First-principles data

With GLLB-SC, we obtain for tetragonal hafnium oxide (HfO$_{2}$) [P4$_{2}$/nmc, tetragonal] (-2.4% biaxial strain in the (100) plane) a calculated energy gap of 7.60 eV. Experimentally, unstrained HfO2 (phase not stated) has a band gap of 6.0 eV.
With PBEsol, we obtain for alpha-CaF$_{2}$ (+2% biaxial strain in the (001) plane, other dimensions held) a calculated energy gap of 6.64 eV. Experiment gives unstrained CaF2 (Fm-3m) a band gap of 12.0 eV.
With r²SCAN, we obtain for tetragonal ordered W$_{0.5}$Mo$_{0.5}$O$_{3}$ [P4mm, tetragonal] (-1% biaxial strain in the (001) plane) a calculated energy gap of 0.48 eV.
With GW (G0W0 from PBE), we obtain for tetragonal BaTiO$_{3}$ [P4mm, tetragonal] a calculated energy gap of 3.32 eV. In the lab, it shows a band gap of 3.2 eV (tetragonal, approximate).
With HSE06@PBE, we obtain for monoclinic ordered GeS$_{0.5}$Se$_{1.5}$ [C2, monoclinic] (+2% biaxial strain in the (100) plane) a calculated energy gap of 2.67 eV.
Calculations on tetragonal lanthanum nickel oxide (La$_{4}$Ni$_{3}$O$_{8}$) [I4/mmm, tetragonal] (-1% biaxial strain in the (001) plane) with PBE yield a calculated energy gap of 0.00 eV.
With PBEsol, we obtain for tetragonal MoSiC$_{2}$ [P$\bar{4}$m2, tetragonal] (+1% biaxial strain in the (001) plane) a calculated energy gap of 0.00 eV.
With HSE06, we obtain for tetragonal PbTi$_{2}$SiO$_{6}$ [P4/mmm, tetragonal] a calculated energy gap of 2.92 eV.
Calculations on tetragonal potassium lanthanum tin oxide (KLaSn$_{2}$O$_{6}$) [P4/mmm, tetragonal] with HSE06 yield a calculated energy gap of 3.15 eV.
Calculations on monoclinic intermetallic PdCo$_{2}$ [C2/m, monoclinic] with PBE yield a calculated energy gap of 0.00 eV.
Calculations on rock-salt CaO [Fm-3m] (at 8 GPa) with r²SCAN yield a calculated energy gap of 4.16 eV. Experimentally, CaO (Fm-3m) at ambient pressure has a band gap of 7.03 eV.
With HSE06@PBE, we obtain for ZnO [F-43m] a calculated energy gap of 2.44 eV. As measured, it has a band gap of 3.27 eV (zinc blende).